Simulation summary

Q: What does rSCAN give for the (0001) facet of α-Sc (7.6 Å film)?
A: The work function is 3.79 eV.
In experiments on Sc (P63/mmc), the work function is 3.5 eV.

Task: estimate the LDA result for the (101) facet of Al5Cu4Fe (No. 123) (11.5 Å film) (remark: doubtful).
Answer: work function 4.58 eV

Q: What does PBEsol give for the (010) facet of SnHfO4 (No. 65) (3.5 Å film)?
A: The work function is 5.70 eV.

Q: What does PBE give for the (100) facet of NbTi (No. 65) (9.8 Å film)?
A: The work function is 3.45 eV.